With BLYP+SOC, we obtain for CuIn2PSe2 (I-4m2) (4 GPa) a mean atomic volume of 26 A^3/atom.
Calculations on Pt3RhCu2Al6 (I4mm) (-2% biaxial strain in the (001) plane) with r2SCAN+D3(BJ) yield a mean atomic volume of 13 A^3/atom.
Calculations on Hg3SSe2 (P3m1) (4 GPa) with r2SCAN yield a mean atomic volume of 27 A^3/atom.
With HSE06, we obtain for Ge4SnSi2C (Pm) a mean atomic volume of 20 A^3/atom.
With PBEsol, we obtain for MgSn3Se4 (Cmmm) a mean atomic volume of 25 A^3/atom.
With PBEsol, we obtain for Ti2MnIn (Cmmm) (remark: doubtful: it relaxed to a cell whose proportions differ from the given one's by over 8%) a mean atomic volume of 16 A^3/atom.
With rVV10, we obtain for Hf4S5Te3 (Pm) a mean atomic volume of 26 A^3/atom.
With r2SCAN, we obtain for HfZrO2 (P321) a mean atomic volume of 13 A^3/atom.
Calculations on In3GaSe3S (Cm) (+0.5% strain applied along the [001] axis) with LDA yield a mean atomic volume of 26 A^3/atom.
Calculations on SnGeSi4 (I-4m2) with PBEsol yield a mean atomic volume of 23 A^3/atom.
Calculations on NiSiO3 (R-3) (-2.25% strain applied along the [0001] axis) with HSE06 yield a mean atomic volume of 9 A^3/atom.
As measured, unstrained GaAs (F-43m) has a volume of 22.59 Å³/atom (diffraction). With r2SCAN+D3(BJ)-ATM, we obtain for WZ GaAs ((11-20) biaxial strain, ε = +3%) a mean atomic volume of 24 A^3/atom.
Calculations on AgSbS (C2/m) with HSEsol yield a mean atomic volume of 24 A^3/atom.
Calculations on Sr2HfO4 (Pbam) ((001) biaxial strain, ε = +1.5%) with vdW-DF3-opt1 yield a mean atomic volume of 15 A^3/atom.
With PET-OMAD-S (machine-learned potential), we obtain for Cu2InBS4 (I-4) a mean atomic volume of 17 A^3/atom.
Calculations on Ti3AlC (Pm-3m) with LAK yield a mean atomic volume of 15 A^3/atom.
Calculations on Cu2HgSnSe2Te2 (Fmm2) (-1% strain applied along the [010] axis) with HSE06 yield a mean atomic volume of 28 A^3/atom.
With SevenNet-0 (machine-learned potential), we obtain for MgZnSn2P3Sb (P1) a mean atomic volume of 26 A^3/atom.
Calculations on BaLa2Se3 (P-3m1) with MS0 yield a mean atomic volume of 31 A^3/atom.
Calculations on AgBO2 (C2/m) with MACE-MPA-0 (machine-learned potential) yield a mean atomic volume of 13 A^3/atom.
Calculations on Mn2Fe3 (Fmmm) (at 12 GPa) with MEAM (force field) yield a mean atomic volume of 11 A^3/atom.
With r2SCAN+SOC, we obtain for SrPtGe3 (Fmm2) a mean atomic volume of 21 A^3/atom.
Calculations on LaRuCoB2 (I-4m2) with PET-OMat-S (machine-learned potential) yield a mean atomic volume of 15 A^3/atom.
Calculations on MgLaPdSi2 (F222) with r2SCAN yield a mean atomic volume of 19 A^3/atom.
With PBEsol+D3(BJ), we obtain for CaMgSe2 (P-4m2) a mean atomic volume of 30 A^3/atom.
Experiment gives unstrained BN (F-43m) a volume of 5.91 Å³/atom (diffraction). Calculations on BN (P-6m2) (-4.5% strain applied along the [1-100] axis) with rVV10 yield a mean atomic volume of 9 A^3/atom.
With PBEsol, we obtain for Ta2ZrGe6 (C222) a mean atomic volume of 16 A^3/atom.
With PET-MAD-S 1.6+D3(BJ) (machine-learned potential), we obtain for Ga4N3P (Pm) a mean atomic volume of 13 A^3/atom.
Calculations on HfVW2 (F-43m) with SOGGA yield a mean atomic volume of 16 A^3/atom.
Calculations on ScSbS (P4/nmm) with SOGGA yield a mean atomic volume of 21 A^3/atom.
With PET-OMat-S (machine-learned potential), we obtain for CaCdGe (P4/nmm) a mean atomic volume of 24 A^3/atom.
Experimentally, unstrained LiTaO3 (R3c) has a volume of 10.57 Å³/atom (293 K, diffraction). With r2SCAN, we obtain for ferroelectric LiTaO3 (R3c) (-3% uniaxial strain along [0001]) a mean atomic volume of 10 A^3/atom.